Simulation summary

According to LC-ωPBE, NaSnBr3 (Cmc21) (+0.5% biaxial strain in the (010) plane) has a calculated smallest valence-to-conduction band gap at the same k-point of 7.585 eV.

According to DFT-HSE06, α-cristobalite SiO2 (+1% biaxial strain parallel to (001), zero out-of-plane strain) has a calculated smallest valence-to-conduction band gap at the same k-point of 7.353 eV. In experiments on unstrained SiO2 (P42/mnm), the optical gap is 8.75 eV (single crystal, 290 K, optical absorption threshold).

At the r2SCAN+D3(BJ)-ATM level, Mg5S3SeTe (R3m) shows a calculated smallest valence-to-conduction band gap at the same k-point of 1.954 eV.

At the r2SCAN-L level, FrCdCl3 (P63/mmc) shows a calculated smallest valence-to-conduction band gap at the same k-point of 4.014 eV.

At the DFT-HSE06 level, GaAl2N3 (P4/nmm) ((110) biaxial strain, ε = -2.4%) shows a calculated smallest valence-to-conduction band gap at the same k-point of 3.792 eV. Experimentally, GaAl2N3 (alloy, P63mc) has a band gap of 4.87 eV (film, optical transmittance and reflectance).

According to DFT-PBEsol, Rb2PbI4 (C2/m) has a calculated smallest valence-to-conduction band gap at the same k-point of 2.517 eV.

At the TM level, Li3NbO4 (I4/mmm) ((110) biaxial strain, ε = -0.75%) shows a calculated smallest valence-to-conduction band gap at the same k-point of 1.259 eV.

According to optB88-vdW, BaSWO6 (P3) has a calculated smallest valence-to-conduction band gap at the same k-point of 3.103 eV.